When PdCoNi2Si8 (R-3m) (at 6 GPa) is calculated with optB86b-vdW, the calculated band gap is 0.00 eV.
When SnS (Pm-3m) is calculated with optPBE-vdW, the calculated band gap is 0.00 eV. Measurements on SnS (Pnma) find a band gap of 1.01 eV (powder, diffuse reflectance spectroscopy).
We ran HSE06 on V5Fe (Cmmm) and found that its calculated band gap is 0.00 eV.
We ran HISS on Hf3TaAu8 (Immm) and found that its calculated band gap is 0.00 eV.
We ran optB86b-vdW on ZrS3 (Cmcm) (at 1.5 GPa) and found that its calculated band gap is 0.85 eV. In experiments on ZrS3 (monoclinic, P21/m) at ambient pressure, the optical gap is 2.17 eV (single crystal, optical transmission).
We ran PBEsol+DMFT on Na3MoO4 (I-42m) and found that its calculated band gap is 0.84 eV.
When A15 V3Au (+1.5% biaxial strain in the (111) plane) is calculated with r2SCAN, the calculated band gap is 0.00 eV. As measured, unstrained V3Au (A15, Pm-3n) has a band gap of 0 eV (a metal, no gap).
When CaNiO2 (P4/mmm) is calculated with WC, the calculated band gap is 0.47 eV.
We ran GLLB-SC on BaCdSeTe (R3m) and found that its calculated band gap is 2.24 eV.
When fcc Ar (Fm-3m) is calculated with MVS, the calculated band gap is 10.36 eV. Measurements on it find a band gap of 14.16 eV (limit of the j=3/2 exciton series).
We ran PBEsol on SrAg2SnS4 (I222) (-0.8% uniaxial strain along [010]) and found that its calculated band gap is 0.00 eV.
When ordered Rb0.5Li1.5S (C2/m) (+2.25% biaxial strain in the (100) plane, other dimensions held) is calculated with HSE06, the calculated band gap is 4.01 eV.